At the PET-OMat-S (machine-learned potential) level, ZrMoP2 (space group Imm2) shows a shear modulus (VRH average) of 81.49 GPa, a Young's modulus (Voigt–Reuss–Hill average) of 208.4 GPa, a Poisson's ratio (Hill) of 0.279, an isotropic aggregate VP of 6.495 km/s, an isotropic aggregate VS of 3.596 km/s and a θD from elastic constants of 469.3 K.
At the PET-OMat-S+D3(BJ) (machine-learned potential) level, ordered Hf0.5Ti0.5SnS4 (space group C2/m, no. 12) shows a shear modulus (VRH average) of 27.80 GPa, a Young's modulus (Voigt–Reuss–Hill average) of 69.41 GPa, a highest Γ-point phonon frequency of the simulation cell of 335.0 cm⁻¹ and a formation energy referenced to the Imma phases of TiSnS4 and HfSnS4 of 3.172 meV/atom.
At the PET-OMAD-S+D3(BJ) (machine-learned potential) level, ordered Cd0.25Hg0.75Se (space group P-43m, no. 215) shows a shear modulus (VRH average) of 12.82 GPa, a Young's modulus (Voigt–Reuss–Hill average) of 35.71 GPa, a C11 of 64.17 GPa, a C12 of 51.43 GPa, a C44 of 20.41 GPa and a Poisson's ratio (Hill) of 0.393.
At the DFT (PBE) level, tetragonal AISe shows a shear modulus (VRH average) of 14.02 GPa, a Young's modulus (Voigt–Reuss–Hill average) of 38.08 GPa, a C11 of 55.97 GPa, a C12 of 39.12 GPa, a C13 of 39.26 GPa and a C33 of 54.99 GPa.
At the PET-OMat-S (machine-learned potential) level, RuRh5 (space group C2/m) shows a shear modulus (VRH average) of 150.5 GPa and a Young's modulus (Voigt–Reuss–Hill average) of 376.7 GPa.
At the MACE-MPA-0 (machine-learned potential) level, YSi2TaO8 (space group I-4m2) shows a shear modulus (VRH average) of 85.97 GPa, a Young's modulus (Voigt–Reuss–Hill average) of 224.8 GPa, a C11 of 352.9 GPa, a C12 of 68.89 GPa, a C13 of 122.8 GPa and a C33 of 438.3 GPa.
According to r2SCAN meta-GGA, TaPO5 (space group P4/nmm) has a shear modulus (VRH average) of 75.71 GPa, a Young's modulus (Voigt–Reuss–Hill average) of 193.7 GPa, a C11 of 372.2 GPa, a C12 of 61.37 GPa, a C13 of 80.06 GPa and a C33 of 185.6 GPa.
According to MACE-MPA-0 (machine-learned potential), CeZr3O8 (space group Pm-3m) has a shear modulus (VRH average) of 83.84 GPa, a Young's modulus (Voigt–Reuss–Hill average) of 223.5 GPa, a highest Γ-point phonon frequency of the simulation cell of 638.4 cm⁻¹, a Poisson's ratio (Hill) of 0.333, an isotropic aggregate VP of 7.307 km/s and an isotropic aggregate VS of 3.657 km/s.
At the PET-OMat-S (machine-learned potential) level, Ti2VN3 (space group I4/mmm) shows a shear modulus (VRH average) of 152.1 GPa, a Young's modulus (Voigt–Reuss–Hill average) of 381.8 GPa, a C11 of 486.8 GPa, a C12 of 206.8 GPa, a C13 of 120.2 GPa and a C33 of 479.2 GPa.
According to PET-MAD-S 1.6 (machine-learned potential), Mo2Pt3Au3 (space group P4mm) has a shear modulus (VRH average) of 26.25 GPa, a Young's modulus (Voigt–Reuss–Hill average) of 75.36 GPa, a C11 of 235.9 GPa, a C12 of 194.1 GPa, a C13 of 168.7 GPa and a C33 of 220.9 GPa.
At the GFN1-xTB (tight binding) level, InGaAlAs3 (space group P3m1) shows a shear modulus (VRH average) of 17.54 GPa, a Young's modulus (Voigt–Reuss–Hill average) of 47.98 GPa, a C11 of 92.26 GPa, a C12 of 45.78 GPa, a C13 of 42.61 GPa and a C33 of 96.86 GPa.
According to PET-OMat-S (machine-learned potential), ordered IrPdGe0.75Si1.25 (space group Pm, no. 6) has a shear modulus (VRH average) of 67.99 GPa, a Young's modulus (Voigt–Reuss–Hill average) of 179.0 GPa and a highest Γ-point phonon frequency of the simulation cell of 391.6 cm⁻¹.
According to DFT (PBEsol), ordered Rb0.5K0.5TcO4 (space group I-4, no. 82) has a shear modulus (VRH average) of 10.16 GPa, a Young's modulus (Voigt–Reuss–Hill average) of 26.21 GPa, a highest Γ-point phonon frequency of the simulation cell of 923.3 cm⁻¹, a formation energy referenced to the I41/a phases of KTcO4 and RbTcO4 of 1.783 meV/atom, a Poisson's ratio (Hill) of 0.291 and an isotropic aggregate VP of 3.129 km/s.
According to SevenNet-0 (machine-learned potential), GaN8Sc6Y (space group P-1, no. 2) has a shear modulus (VRH average) of 96.52 GPa, a Young's modulus (Voigt–Reuss–Hill average) of 248.6 GPa, a highest Γ-point phonon frequency of the simulation cell of 683.1 cm⁻¹, a formation energy referenced to the C2/m phases of Sc3YN4 and Sc3GaN4 of 10.78 meV/atom, a Poisson's ratio (Hill) of 0.288 and an isotropic aggregate VP of 8.244 km/s.
At the PET-MAD-S 1.6 (machine-learned potential) level, GeNbSi3W (space group Pm, no. 6) shows a shear modulus (VRH average) of 155.9 GPa, a Young's modulus (Voigt–Reuss–Hill average) of 359.2 GPa and a highest Γ-point phonon frequency of the simulation cell of 402.2 cm⁻¹.
At the SevenNet-l3i5+D3(BJ) (machine-learned potential) level, HfZrSiGeO8 (space group I-4m2) shows a shear modulus (VRH average) of 88.56 GPa, a Young's modulus (Voigt–Reuss–Hill average) of 233.2 GPa, a C11 of 377.9 GPa, a C12 of 74.70 GPa, a C13 of 144.6 GPa and a C33 of 446.9 GPa.
According to WC, chalcopyrite silver aluminum ditelluride has a shear modulus (VRH average) of 15.53 GPa, a Young's modulus (Voigt–Reuss–Hill average) of 42.45 GPa, a C11 of 68.78 GPa, a C12 of 48.66 GPa, a C13 of 45.55 GPa and a C33 of 61.84 GPa.
Measurements on ZnO (P63mc) find a Young's modulus of 123.5 GPa (ceramic, pore-free) and a Poisson's ratio of 0.345 (isotropic average of measured elastic constants). Measurements on ZnO (wurtzite, P63mc) find a shear modulus of 45 GPa. According to DFT (PBEsol), rock-salt ZnO (space group Fm-3m) has a shear modulus (VRH average) of 69.18 GPa, a Young's modulus (Voigt–Reuss–Hill average) of 184.8 GPa, a C11 of 255.0 GPa, a C12 of 153.3 GPa, a C44 of 84.97 GPa and a Poisson's ratio (Hill) of 0.336.
Experimentally, HfN (Fm-3m) has a shear modulus of 202 GPa (cubic), a Young's modulus of 530 GPa (fcc), a C11 of 679 GPa (rock salt), a C12 of 119 GPa (rock salt), a C44 of 150 GPa (295 K, neutron scattering) and a Poisson's ratio of 0.25 (cubic). According to PET-OMAD-S (machine-learned potential), rock salt hafnium(III) nitride has a shear modulus (VRH average) of 159.6 GPa, a Young's modulus (Voigt–Reuss–Hill average) of 398.4 GPa, a C11 of 582.4 GPa, a C12 of 104.3 GPa, a C44 of 121.1 GPa and a Poisson's ratio (Hill) of 0.248.
According to PET-OMat-S (machine-learned potential), CuSn4 (space group Ccce, no. 68) has a shear modulus (VRH average) of 15.05 GPa, a Young's modulus (Voigt–Reuss–Hill average) of 40.61 GPa, a Poisson's ratio (Hill) of 0.349, an isotropic aggregate VP of 3.014 km/s, an isotropic aggregate VS of 1.451 km/s and a θD from elastic constants of 166.1 K.
At the MACE-MPA-0 (machine-learned potential) level, CaCu2Zn3 (space group Cmmm, no. 65) shows a shear modulus (VRH average) of 33.94 GPa, a Young's modulus (Voigt–Reuss–Hill average) of 86.73 GPa, a highest Γ-point phonon frequency of the simulation cell of 207.1 cm⁻¹, a formation energy referenced to the P6/mmm phases of CaCu5 and CaZn5 of -27.31 meV/atom, a Poisson's ratio (Hill) of 0.278 and an isotropic aggregate VP of 4.291 km/s.
At the SevenNet-0 (machine-learned potential) level, Ge6PbSi (space group Amm2, no. 38) shows a shear modulus (VRH average) of 11.07 GPa, a Young's modulus (Voigt–Reuss–Hill average) of 30.80 GPa, a highest Γ-point phonon frequency of the simulation cell of 315.4 cm⁻¹, a formation energy referenced to the Cmcm phases of SiGe3 and PbGe3 of 47.06 meV/atom, a Poisson's ratio (Hill) of 0.391 and an isotropic aggregate VP of 3.380 km/s.
At the PET-OMAD-S (machine-learned potential) level, IrPtSi2 (space group Pmc2_1, no. 26) shows a shear modulus (VRH average) of 83.71 GPa and a Young's modulus (Voigt–Reuss–Hill average) of 220.7 GPa.
According to PET-OMat-S (machine-learned potential), AlAs4B3Ga4N4 (space group P3m1, no. 156) has a shear modulus (VRH average) of 74.64 GPa, a Young's modulus (Voigt–Reuss–Hill average) of 184.7 GPa, a C11 of 225.9 GPa, a C12 of 65.73 GPa, a C13 of 44.02 GPa and a C33 of 298.3 GPa.
According to PET-MAD-S 1.6 (machine-learned potential), CdSb2Zr (space group P3m1, no. 156) has a shear modulus (VRH average) of 13.73 GPa, a Young's modulus (Voigt–Reuss–Hill average) of 37.05 GPa, a C11 of 66.33 GPa, a C12 of 44.25 GPa, a C13 of 25.38 GPa and a C33 of 53.74 GPa.
Measurements on CdTe (F-43m) find a shear modulus of 14.2 GPa, a Young's modulus of 37.3 GPa, a C11 of 53.5 GPa (cubic), a C12 of 38.4 GPa (zincblende), a C44 of 20.4 GPa (cubic) and a Poisson's ratio of 0.41 (zincblende). At the DFT-LDA level, zinc blende cadmium(II) telluride (space group F-43m, no. 216) shows a shear modulus (VRH average) of 15.85 GPa, a Young's modulus (Voigt–Reuss–Hill average) of 42.76 GPa, a C11 of 59.93 GPa, a C12 of 40.85 GPa, a C44 of 22.26 GPa and a Poisson's ratio (Hill) of 0.349.
According to MACE-MPA-0 (machine-learned potential), ordered ZnSi0.5Ge0.5N2 (space group Pc, no. 7) has a shear modulus (VRH average) of 101.1 GPa, a Young's modulus (Voigt–Reuss–Hill average) of 255.5 GPa, a highest Γ-point phonon frequency of the simulation cell of 839.4 cm⁻¹, a formation energy referenced to the Pna21 phases of ZnGeN2 and ZnSiN2 of 2.029 meV/atom, a Poisson's ratio (Hill) of 0.264 and an isotropic aggregate VP of 7.700 km/s.
According to r2SCAN+D3(BJ), CdHgSe2 (space group P-4m2) has a shear modulus (VRH average) of 13.50 GPa, a Young's modulus (Voigt–Reuss–Hill average) of 37.34 GPa, a formation energy referenced to the F-43m phases of HgSe and CdSe of 4.287 meV/atom, a Poisson's ratio (Hill) of 0.383, an isotropic aggregate VP of 3.242 km/s and an isotropic aggregate VS of 1.410 km/s.
According to SevenNet-0 (machine-learned potential), BaSrTiPbO6 (space group Pmm2) has a shear modulus (VRH average) of 51.38 GPa, a Young's modulus (Voigt–Reuss–Hill average) of 129.5 GPa, a highest Γ-point phonon frequency of the simulation cell of 688.2 cm⁻¹, a Poisson's ratio (Hill) of 0.261, an isotropic aggregate VP of 4.950 km/s and an isotropic aggregate VS of 2.817 km/s.
At the PET-OMat-S+D3(BJ) (machine-learned potential) level, BiSbTe3 (space group P2/m, no. 10) shows a shear modulus (VRH average) of 16.43 GPa and a Young's modulus (Voigt–Reuss–Hill average) of 42.78 GPa.
At the PET-OMat-S (machine-learned potential) level, ordered VMo4Ge1.5Si1.5 (space group C2, no. 5) shows a shear modulus (VRH average) of 106.7 GPa, a Young's modulus (Voigt–Reuss–Hill average) of 274.9 GPa, a Poisson's ratio (Hill) of 0.288, an isotropic aggregate VP of 6.536 km/s, an isotropic aggregate VS of 3.565 km/s and a θD from elastic constants of 485.6 K.
At the MACE-MPA-0 (machine-learned potential) level, Al6O12W (space group R-3, no. 148) shows a shear modulus (VRH average) of 105.4 GPa, a Young's modulus (Voigt–Reuss–Hill average) of 271.0 GPa, a C11 of 345.1 GPa, a C12 of 119.7 GPa, a C13 of 160.4 GPa and a C33 of 330.7 GPa.